DFT results

1. Cs2P4S11 (P1): r2SCAN+rVV10 average volume per atom 26.4 A^3/atom
2. LaNi4Be (P6/mmm): DFT-r2SCAN average volume per atom 13.4 A^3/atom
3. CdTe2 (Pa-3): DFT-r2SCAN average volume per atom 31.4 A^3/atom
4. KSi (potassium silicide) (I-43m): DFT-r2SCAN average volume per atom 55.2 A^3/atom; vs lab value: KSi (P-43n): volume = 31.40 Å³/atom (293 K, diffraction)
5. Rb2AgPS4 (Fddd): r2SCAN+rVV10 net magnetic moment μ 0.00 μB/atom
6. YPtGe (P-62m): DFT-r2SCAN average volume per atom 19.0 A^3/atom
7. RbVCl3 (P63/mmc): DFT-PBE maximum magnetic moment on an individual atom 2.25 μB, spontaneous magnetization 0.00 T, ferromagnetic stabilization energy relative to the lowest competing magnetic order -208 meV per magnetic atom; vs lab value: ordered moment = 2.3 μB (for V, extrapolated to 0 K)
8. MnNiBe (P63/mmc): DFT-r2SCAN net magnetic moment μ 0.00 μB/atom
9. Fr2CdSnPo4 (C2): DFT-r2SCAN average volume per atom 48.0 A^3/atom
10. Ag2RuSbO6 (R-3): DFT-r2SCAN calculated bandgap energy 0.45 eV
11. Li8SnB (I4/mmm): DFT-PBE mass per unit volume 1.78 g/cc, cohesion energy 2.32 eV atom⁻¹, Fermi-level density of states 0.29 per eV per atom
12. CsTi3Bi5 (P6/mmm): DFT-r2SCAN B_0 26 GPa
13. GdFeC2 (Amm2): DFT-r2SCAN average volume per atom 12.8 A^3/atom
14. Pb2HfZrO6 (Cm): DFT-HSE06 average volume per atom 14.5 A^3/atom
15. Ti5ZnSb2 (I4/mcm): DFT-r2SCAN E_f -0.50 eV atom⁻¹
16. Bi2TeCl (R-3m): r2SCAN+rVV10 average volume per atom 34.1 A^3/atom
17. La2Ir2In (P4/mbm): DFT-r2SCAN average volume per atom 23.8 A^3/atom
18. NiPtCl6 (R-3): r2SCAN+rVV10 average volume per atom 20.1 A^3/atom
19. antifluorite copper(I) selenide (Fm-3m): DFT-HSE06 E_f -0.20 eV atom⁻¹; vs lab value: formation enthalpy = -55 kJ/mol (α cubic)
20. RbMoRe2As3 (Immm): r2SCAN+rVV10 mass per unit volume 7.81 g/cc, energy relative to competing phases 134 meV/atom, cohesion energy 4.74 eV atom⁻¹, Fermi-level density of states 0.25 per eV per atom
21. Cr3B2 (P4/mbm): DFT-PBE B_0 300 GPa
22. Lu2BiO3F3 (Imm2): DFT-HSE06 E_f -3.14 eV atom⁻¹
23. Pb3Sb4O13 (R3m): DFT-r2SCAN B_0 141 GPa
24. TaCrB3 (Cmcm): DFT-PBEsol mass per unit volume 10.07 g/cc, Fermi-level density of states 0.45 per eV per atom